Ni2Pt5Zn (Pbam) was studied in DFT-r2SCAN, where its magnetisation equals 0.29 T and its spin polarisation at Fermi level equals -30 %.
Cr<sub>2</sub>NaRb<sub>3</sub>Br<sub>9</sub> (#164) was studied in r²SCAN+U+rVV10, where its magnetisation equals 0.18 T.
Sn<sub>3</sub>Rh<sub>4</sub>Zr (#139) was studied in DFT-r2SCAN, where its magnetisation equals 0.078 T and its spin polarisation at Fermi level equals -4 %.
Within r²SCAN+rVV10, PuSrKBr<sub>6</sub> (#163) is found to have a magnetisation of 0.17 T.
CeGdZn2As2O2 (P4mm) was studied in DFT-r2SCAN, where its magnetisation equals 0.48 T.
Rh<sub>2</sub>CoRb<sub>2</sub>S<sub>4</sub> (#69) was studied in DFT-r2SCAN, where its magnetisation equals 0.17 T.
La3ScGa2 (Ibam) was studied in DFT-r2SCAN, where its magnetisation equals 0.14 T and its spin polarisation at Fermi level equals 70 %.
Within r²SCAN+U, Cr<sub>2</sub>GdK<sub>2</sub>RbO<sub>8</sub> (#5) is found to have a magnetisation of 0.45 T.
LiCr<sub>2</sub>P<sub>3</sub>O<sub>12</sub> (#9) was studied in r²SCAN+U, where its magnetisation equals 0.22 T.
Ag6UF12 (R-3) was studied in DFT-r2SCAN, where its magnetisation equals 0.075 T and its spin polarisation at Fermi level equals -93 %.
SrBa<sub>2</sub>SbO<sub>6</sub> (#225) was studied in DFT-r2SCAN, where its magnetisation equals 0.071 T and its spin polarisation at Fermi level equals -100 %.
Within DFT-r2SCAN, AuPd<sub>5</sub>Fe<sub>6</sub> (#71) is found to have a magnetisation of 1.44 T and a spin polarisation at Fermi level of -59 %.
Within DFT-r2SCAN, Sn<sub>2</sub>ScY<sub>3</sub> (#72) is found to have a magnetisation of 0.010 T and a spin polarisation at Fermi level of 10 %.
Within DFT-r2SCAN, Zn<sub>2</sub>MgBi<sub>3</sub>O<sub>8</sub> (#2) is found to have a magnetisation of 0.032 T and a spin polarisation at Fermi level of 21 %.
Mn<sub>3</sub>CrW<sub>2</sub> (#166) was studied in DFT-r2SCAN, where its magnetisation equals 0.75 T and its spin polarisation at Fermi level equals -31 %.
Sr2CrF6 (P42/mnm) was studied in r²SCAN+U, where its magnetisation equals 0.31 T.
Mo<sub>4</sub>AmCeLi<sub>2</sub>O<sub>16</sub> (#81) was studied in r²SCAN+U, where its magnetisation equals 0.26 T and its spin polarisation at Fermi level equals 100 %.
C<sub>24</sub>H<sub>12</sub>Cl<sub>4</sub>FeO<sub>10</sub>S<sub>8</sub> (#12) was studied in r²SCAN+rVV10, where its magnetisation equals 0.065 T and its spin polarisation at Fermi level equals -68 %.
NiPd4Se8 (R-3m) was studied in DFT-r2SCAN, where its magnetisation equals 0.016 T and its spin polarisation at Fermi level equals -45 %.
Within r²SCAN+U, barium cobalt arsenate (#148) is found to have a magnetisation of 0.41 T.
RbLiNbF6 (P-31c) was studied in DFT-r2SCAN, where its magnetisation equals 0.077 T.
Within DFT-r2SCAN, Ag<sub>5</sub>YbRa<sub>2</sub>S<sub>6</sub> (#12) is found to have a magnetisation of 0.027 T and a spin polarisation at Fermi level of -59 %.
Within DFT-r2SCAN, TaCa<sub>3</sub>O<sub>6</sub> (#148) is found to have a magnetisation of 0.081 T and a spin polarisation at Fermi level of -100 %.
Within r²SCAN+U+rVV10, RbCuAuBr6 (P1) is found to have a magnetisation of 0.041 T.
Within DFT-r2SCAN, InCuCsP<sub>6</sub>O<sub>18</sub> (#2) is found to have a magnetisation of 0.029 T.
Within DFT-r2SCAN, MnCu<sub>2</sub>Se<sub>4</sub> (#74) is found to have a magnetisation of 0.23 T and a spin polarisation at Fermi level of 30 %.
Within DFT-r2SCAN, MnEuNaH<sub>6</sub> (#216) is found to have a magnetisation of 0.62 T.
Within r²SCAN+U, CrMn<sub>3</sub>O<sub>6</sub> (#148) is found to have a magnetisation of 1.70 T.
Within r²SCAN+U, pyrochlore Mn<sub>2</sub>Lu<sub>2</sub>O<sub>7</sub> is found to have a magnetisation of 0.59 T. In experiments on Mn2Lu2O7 (Fd-3m), the saturation moment per atom is 0.4727 μB (powder, 5 K, magnetization versus field).
Ni3Cu2Al (P-3m1) was studied in DFT-r2SCAN, where its magnetisation equals 0.097 T and its spin polarisation at Fermi level equals -52 %.
Within DFT-r2SCAN, RhMn<sub>2</sub>V (#123) is found to have a magnetisation of 0.90 T and a spin polarisation at Fermi level of 23 %.
Within r²SCAN+U, Fe3VSb2(PO4)6 (P1) is found to have a magnetisation of 0.074 T.